| formula | symmetry | case | experiment | method | remark | result |
|---|---|---|---|---|---|---|
| Sm$_{2}$CoGe$_{2}$ | C2/m | - | - | PBE | - | lattice parameter a 10.85 angstrom; b 4.260 angstrom; cell parameter along the c axis 10.42 angstrom; cell angle beta (conventional cell) 119.2 deg |
| Nb$_{2}$MnIn | P4/mmm | -1.5% biaxial strain in the (001) plane | - | r2SCAN | - | lattice parameter a 2.911 angstrom; cell parameter along the c axis 7.871 angstrom; theoretical density 8.854 g cm⁻³; mean NN distance 2.673 angstrom; d$_{min}$(In–first shell) 2.911 angstrom; longest In bond length in the first coordination shell 3.129 angstrom |
| Co2Ag3Cu3 | Amm2 | - | - | PBEsol | - | lattice parameter a 2.667 angstrom; b 11.79 angstrom; cell parameter along the c axis 6.707 angstrom; theoretical density 9.957 g cm⁻³; mean NN distance 2.530 angstrom; d$_{min}$(Ag–first shell) 2.637 angstrom |
| BaCdAsF | P4/nmm | +1.5% uniaxial strain along [001] | unstrained BaCdAsF (P4/nmm): a = 4.401 Å (powder) | PBEsol | - | lattice parameter a 4.369 angstrom; cell parameter along the c axis 9.594 angstrom; theoretical density 6.231 g cm⁻³; mean NN distance 2.708 angstrom; d$_{min}$(Ba–first shell) 2.646 angstrom; longest Ba bond length in the first coordination shell 2.646 angstrom |
| Sr6AsP2At3 | C2/m | - | - | r2SCAN | - | lattice parameter a 7.948 angstrom; b 13.77 angstrom; cell parameter along the c axis 16.25 angstrom; theoretical density 4.894 g cm⁻³; mean NN distance 3.190 angstrom; cell angle beta (conventional cell) 99.38 deg |
| Mg$_{2}$Hg$_{6}$S$_{5}$Se$_{3}$ | P3m1 | +2.4% biaxial strain in the (11-20) plane | - | r2SCAN | - | lattice parameter a 4.275 angstrom; cell parameter along the c axis 28.10 angstrom; theoretical density 6.321 g cm⁻³; mean NN distance 2.568 angstrom; d$_{min}$(Se–first shell) 2.577 angstrom; longest Se bond length in the first coordination shell 2.699 angstrom |
| MnSO4 | Cmcm | -1.2% biaxial strain in the (001) plane | MnSO4 (Cmcm): a = 5.267, b = 8.046, c = 6.848 Å (diffraction, on the paper's own axes); unstrained MnSO4 (α, Cmcm): density = 3.47 g/cm³ (X-ray density, from lattice constants) | r2SCAN | - | lattice parameter a 5.222 angstrom; b 7.963 angstrom; cell parameter along the c axis 6.882 angstrom; theoretical density 3.505 g cm⁻³; mean NN distance 1.579 angstrom; d$_{min}$(O–first shell) 1.461 angstrom |
| InB$_{3}$N$_{4}$ | Amm2 | +1.5% biaxial strain in the (010) plane | - | HSE06 | - | lattice parameter a 2.680 angstrom; b 6.972 angstrom; cell parameter along the c axis 8.441 angstrom; theoretical density 4.281 g cm⁻³; mean NN distance 1.539 angstrom; d$_{min}$(N–first shell) 1.340 angstrom |
| C4H4GaI3N2 | P-1 | - | a = 7.149, b = 9.399, c = 9.517 Å (single crystal, 123 K, single-crystal X-ray diffraction, on the paper's own axes) | r²SCAN+D3(BJ) | - | lattice parameter a 7.194 angstrom; b 9.364 angstrom; cell parameter along the c axis 9.433 angstrom; theoretical density 3.231 g cm⁻³; mean NN distance 1.496 angstrom; d$_{min}$(C–first shell) 1.082 angstrom |
| Al3B5N8 | P-6m2 | - | - | r²SCAN+D3(BJ) | - | lattice parameter a 2.776 angstrom; cell parameter along the c axis 27.53 angstrom; theoretical density 2.233 g cm⁻³; mean NN distance 1.605 angstrom; d$_{min}$(B–first shell) 1.603 angstrom; longest B bond length in the first coordination shell 1.603 angstrom |
| Sc$_{5}$Zn$_{4}$Al | P4/mmm | - | - | r2SCAN | - | lattice parameter a 3.333 angstrom; cell parameter along the c axis 16.77 angstrom; theoretical density 4.576 g cm⁻³; mean NN distance 2.884 angstrom |
| FeCo$_{3}$Zn$_{4}$ | P4/mmm | -1.5% biaxial strain in the (001) plane | - | r2SCAN | - | lattice parameter a 2.576 angstrom; cell parameter along the c axis 14.58 angstrom; theoretical density 8.481 g cm⁻³; mean NN distance 2.564 angstrom; d$_{min}$(Zn–first shell) 2.559 angstrom; longest Zn bond length in the first coordination shell 2.619 angstrom |
| WTe$_{2}$ | P$\bar{6}$m2 | -1% biaxial strain in the (0001) plane | unstrained WTe2 (Pmn21): density = 9.43 g/cm³ | r²SCAN+rVV10 | - | lattice parameter a 3.513 angstrom; cell parameter along the c axis 29.17 angstrom; theoretical density 9.351 g cm⁻³; mean NN distance 2.720 angstrom; d$_{min}$(W–first shell) 2.720 angstrom; longest W bond length in the first coordination shell 2.721 angstrom |
| C$_{12}$H$_{10}$O$_{2}$ | P2$_{1}$/c | - | - | HSE06+D3 | - | lattice parameter a 9.053 angstrom; b 5.920 angstrom; cell parameter along the c axis 9.439 angstrom; theoretical density 1.276 g cm⁻³; mean NN distance 1.163 angstrom; cell angle beta (conventional cell) 106.7 deg |
| MoSSe | Cm | - | - | r²SCAN+D3(BJ) | - | lattice parameter a 12.84 angstrom; b 3.238 angstrom; cell parameter along the c axis 9.767 angstrom; theoretical density 5.969 g cm⁻³; mean NN distance 2.439 angstrom; cell angle beta (conventional cell) 121.7 deg |
| Ag2Te3 | Fdd2 | - | - | r2SCAN | - | lattice parameter a 14.07 angstrom; b 18.89 angstrom; cell parameter along the c axis 4.677 angstrom; theoretical density 6.398 g cm⁻³; mean NN distance 2.761 angstrom; d$_{min}$(Te–first shell) 2.747 angstrom |
| Ti$_{4}$Ru$_{6}$Bi$_{2}$SbAs | Cm | -2% biaxial strain in the (001) plane | - | r2SCAN | - | lattice parameter a 14.01 angstrom; b 4.322 angstrom; cell parameter along the c axis 7.778 angstrom; theoretical density 10.11 g cm⁻³; mean NN distance 2.546 angstrom; d$_{min}$(Sb–first shell) 2.562 angstrom |
| TaNbPd6 | P-6m2 | - | - | r2SCAN | - | lattice parameter a 5.507 angstrom; cell parameter along the c axis 4.648 angstrom; theoretical density 12.41 g cm⁻³; mean NN distance 2.736 angstrom |
| In$_{3}$Ga$_{4}$BSb$_{8}$ | P3m1 | -2.4% uniaxial strain along [11-20] | - | r2SCAN | - | lattice parameter a 4.362 angstrom; cell parameter along the c axis 29.11 angstrom; theoretical density 5.661 g cm⁻³; mean NN distance 2.625 angstrom; d$_{min}$(Sb–first shell) 2.320 angstrom; longest Sb bond length in the first coordination shell 2.825 angstrom |
| Ni$_{5}$Cu$_{3}$ | Cmmm | - | - | r2SCAN | - | lattice parameter a 7.032 angstrom; b 7.046 angstrom; cell parameter along the c axis 3.490 angstrom; theoretical density 9.299 g cm⁻³; mean NN distance 2.464 angstrom |
| In$_{6}$GaBi | P4/mmm | - | - | r2SCAN | - | lattice parameter a 4.852 angstrom; cell parameter along the c axis 8.933 angstrom; theoretical density 7.639 g cm⁻³; mean NN distance 3.252 angstrom; d$_{min}$(Ga–first shell) 3.205 angstrom; longest Ga bond length in the first coordination shell 3.431 angstrom |
| HfTi$_{2}$Te$_{6}$ | P$\bar{3}$1m | +2.4% biaxial strain in the (0001) plane | - | r²SCAN+D3(BJ) | - | lattice parameter a 6.828 angstrom; cell parameter along the c axis 6.504 angstrom; theoretical density 6.575 g cm⁻³; mean NN distance 2.808 angstrom; d$_{min}$(Hf–first shell) 2.866 angstrom; longest Hf bond length in the first coordination shell 2.866 angstrom |
| K2ZrTaO6 | Fm-3m | - | - | r2SCAN | - | lattice parameter a 8.174 angstrom; theoretical density 5.429 g cm⁻³; mean NN distance 2.179 angstrom; d$_{min}$(O–first shell) 1.988 angstrom; longest O bond length in the first coordination shell 2.099 angstrom |
| TaTiMn$_{4}$B$_{2}$ | Amm2 | +0.8% uniaxial strain along [100] | - | PBEsol | - | lattice parameter a 6.650 angstrom; b 2.917 angstrom; cell parameter along the c axis 8.712 angstrom; theoretical density 9.239 g cm⁻³; mean NN distance 2.159 angstrom; d$_{min}$(B–first shell) 2.087 angstrom |
| Ga$_{7}$N$_{3}$As$_{4}$ | R3m | at 16 GPa | - | r2SCAN | - | lattice parameter a 3.498 angstrom; cell parameter along the c axis 61.19 angstrom; theoretical density 6.374 g cm⁻³; mean NN distance 2.092 angstrom; d$_{min}$(N–first shell) 1.892 angstrom; longest N bond length in the first coordination shell 2.073 angstrom |
| Ga$_{2}$AlN$_{3}$ | P3m1 | -2% biaxial strain in the (0001) plane | - | HSE06 | - | lattice parameter a 3.094 angstrom; cell parameter along the c axis 15.50 angstrom; theoretical density 5.390 g cm⁻³; mean NN distance 1.898 angstrom; d$_{min}$(Al–first shell) 1.884 angstrom; longest Al bond length in the first coordination shell 1.885 angstrom |
| mitrofanovite Pt$_{3}$Te$_{4}$ | - | at 0.5 GPa | Pt3Te4 (trigonal layered mitrofanovite, R-3m) at ambient pressure: a = 3.99, c = 35.4 Å (single crystal, hexagonal setting, synchrotron X-ray diffraction) | r2SCAN | - | lattice parameter a 4.004 angstrom; cell parameter along the c axis 36.49 angstrom; theoretical density 10.77 g cm⁻³; mean NN distance 2.646 angstrom; d$_{min}$(Pt–first shell) 2.611 angstrom; longest Pt bond length in the first coordination shell 2.741 angstrom |
| chalcopyrite CuGaS$_{2}$ | I$\bar{4}$2d | -1.2% biaxial strain in the (110) plane | unstrained CuGaS2 (chalcopyrite, I-42d): a = 5.35 Å (300 K); unstrained CuGaS2 (gallite, I-42d): density = 4.4 g/cm³ (calculated from lattice constants, X-ray cell) | HSE06 | - | lattice parameter a 5.350 angstrom; cell parameter along the c axis 10.41 angstrom; theoretical density 4.403 g cm⁻³; mean NN distance 2.285 angstrom; d$_{min}$(S–first shell) 2.278 angstrom; longest S bond length in the first coordination shell 2.315 angstrom |
| Ti$_{4}$Co$_{3}$Ni | Amm2 | - | - | PBEsol | - | lattice parameter a 4.008 angstrom; b 2.961 angstrom; cell parameter along the c axis 17.43 angstrom; theoretical density 6.854 g cm⁻³; mean NN distance 2.406 angstrom |
| CoAg3C6N6 | P-31m | - | a = 6.757, c = 7.373 Å (16 K, x-ray powder diffraction) | r2SCAN | doubtful: two programs disagree under PBEsol | lattice parameter a 6.591 angstrom; cell parameter along the c axis 7.453 angstrom |
| BeHg$_{4}$Se$_{3}$S$_{2}$ | Imm2 | at 1 GPa | - | r2SCAN | - | lattice parameter a 4.029 angstrom; b 4.075 angstrom; cell parameter along the c axis 30.40 angstrom; theoretical density 7.401 g cm⁻³; mean NN distance 2.499 angstrom; d$_{min}$(S–first shell) 2.237 angstrom |
| Ba$_{2}$Ge$_{2}$AsP$_{3}$ | C2 | -0.8% uniaxial strain along [001] | - | HSE06 | - | lattice parameter a 10.75 angstrom; b 7.237 angstrom; cell parameter along the c axis 7.215 angstrom; theoretical density 4.621 g cm⁻³; mean NN distance 2.558 angstrom; d$_{min}$(P–first shell) 2.316 angstrom |